ordered Sc$_{0.625}$In$_{0.375}$N [Cmm2] | PBEsol (remark: doubtful) | electron band mass 0.44 m_0
InAl2 [P-3m1] | PBE | formation enthalpy 0.15 eV atom⁻¹
titanium orthosilicate [C2/m], neutral O vacancy defect (next to 3 Si), relative to the pure elements, supercell of 36 atoms | MACE-MPA-0 (machine-learned potential) | formation energy E$_f$ 3.09 eV
(010) ordered Hf$_{0.5}$Zr$_{0.5}$S$_2$ surface [P2$_1$/m], 5.6 Å thick film | PBE | ionization potential (IP) 4.99 eV
(100) monoclinic tungsten diphosphide surface, 3.7 Å thick film | PBE (remark: doubtful) | DOS within ~0.2 eV of E$_F$ 0.375 states/eV per atom
A15 Nb$_3$Ga | PBE | volume per atom 17.3 Å3/atom; vs measured: volume = 17.21 Å³/atom (diffraction)
(11-20) ZnSiCS surface [R3m], 4.9 Å thick film | PBEsol | surface energy 1.29 J m-2
(100) germanium arsenide surface [I4mm], 16.8 Å thick film | r²SCAN | work function 4.99 eV
(11-20) TiMoN surface [P3m1], 6.0 Å thick film | PBEsol | work function 3.55 eV
zirconium nitride bromide, C at the N position in a sheet, 1/8 substitution | WC | work function 6.41 eV
(110) Fe$_3$Co$_2$Al surface [P4/mmm], 5.9 Å thick film | r²SCAN | work function 4.76 eV
(010) lithium tantalate surface [Cmcm], 11.3 Å thick film | PBE | surface energy 3.05 J m-2
PtPBr [P3m1], ultrathin sheet, number of layers: 1 | LDA (remark: doubtful: it includes the strain energy of another functional's geometry) | formation enthalpy -0.35 eV atom⁻¹
V$_2$SnMoO$_8$ [Immm] | LDA | DOS within ~0.4 eV of E$_F$ 0.593 states/eV per atom | spin polarization ratio near the Fermi energy 50.50 % | maximum local spin moment 1.146 μ_B | alloy formation enthalpy from the Immm parent compounds V$_3$MoO$_8$ and Sn$_3$MoO$_8$ 62.82 meV per atom
VTaC2 [P4/mmm] | r²SCAN | formation enthalpy -0.61 eV atom⁻¹
(11-20) Si$_2$CGe surface [P3m1], 8.7 Å thick film | PBEsol | DOS within ~0.2 eV of E$_F$ 0.230 states/eV per atom